Simulation summary

Q: What does LDA give for CaF2-type CoSi2?
A: The density of states N(E) averaged over approximately E_F ± 0.2 eV is 0.331 states/eV per atom and the Fermi-surface average of v_F is 7.684 10⁵ m/s.

Q: What does PBE+D3(BJ) give for Al4TeSeS2 in P3m1 (remark: without LO-TO splitting)?
A: The highest optical phonon frequency at Γ is 469 1/cm.

Q: What does r2SCAN give for SiO2 in P6222 (+1% strain applied along the [0001] axis)?
A: The cell volume per atom is 13.7 Å³ per atom.
When unstrained SiO2 (P6222) is measured, the volume is 13.23 Å³/atom (diffraction).

Task: estimate the PBEsol result for NaBi2 in Fd-3m (remark: doubtful: the k-mesh, or the interpolation on it, may be too coarse).
Answer: density of states N(E) averaged over approximately E_F ± 0.2 eV 0.630 states/eV per atom

Task: estimate the LDA result for WMo3Co4 in P-6m2.
Answer: net magnetization 0.18 Bohr magnetons per atom

Task: estimate the PBE0@PBE result for La2LuAlO6 in C2/m (under uniaxial strain of -3.6% in the [010] direction, other dimensions fixed).
Answer: calculated E_gap 6.79 eV

Task: estimate the r2SCAN result for Y2C3 in I-43d.
Answer: cell volume per atom 14.0 Å³ per atom

Task: estimate the PBE result for PbSi in Pm-3m (remark: doubtful).
Answer: total-energy difference E − E_I-4m2 22.49 meV atom⁻¹

Q: What does MACE-MPA-0 (machine-learned potential) give for Sn3Si2Ge5 in R3m (+0.8% strain applied along the [0001] axis)?
A: The cell volume per atom is 26.0 Å³ per atom.

Q: What does PBEsol give for cubic SrTiO3 in Pm-3m ((001) biaxial strain, ε = +3%)?
A: The lowest zone-center optical phonon frequency (negative if imaginary) is -228.2 1/cm and the average electronic part of the relative permittivity is 6.438.
As measured, unstrained SrTiO3 (perovskite, Pm-3m) has an electronic permittivity of 5.2.

Task: estimate the PET-OMat-S (machine-learned potential) result for Ag3Cu3N2 in P-4m2 (-1.5% strain applied along the [110] axis).
Answer: cell volume per atom 17.0 Å³ per atom

Q: What does MACE-MPA-0 (machine-learned potential) give for TaV in Cmmm?
A: The ΔH_f is 0.07 eV atom⁻¹.

Q: What does r2SCAN give for HfWO5 in Pm (+2.4% shear strain between [010] and [001])?
A: The hole conductivity effective mass (directional harmonic mean) is 2.215 m0, the strain energy is 0.877 meV atom⁻¹ and the σ_shear is 1.139 GPa.

Task: estimate the SevenNet-l3i5 (machine-learned potential) result for Y6InGaN8 in C2/m.
Answer: lowest zone-center optical phonon frequency (negative if imaginary) 44.03 1/cm

Task: estimate the PBE result for GaIn3O6 in Cm (under biaxial strain of +2.4% in the (001) plane, other dimensions fixed).
Answer: strain energy 8.874 meV atom⁻¹ and avg. in-plane stress (+ = tension) 4.523 GPa

Task: estimate the PBEsol result for InGaSTe in Pmn21 (-1.5% strain applied along the [100] axis).
Answer: hole conductivity effective mass (directional harmonic mean) 0.376 m0, strain energy 1.096 meV atom⁻¹ and uniaxial normal stress (compression negative) -0.918 GPa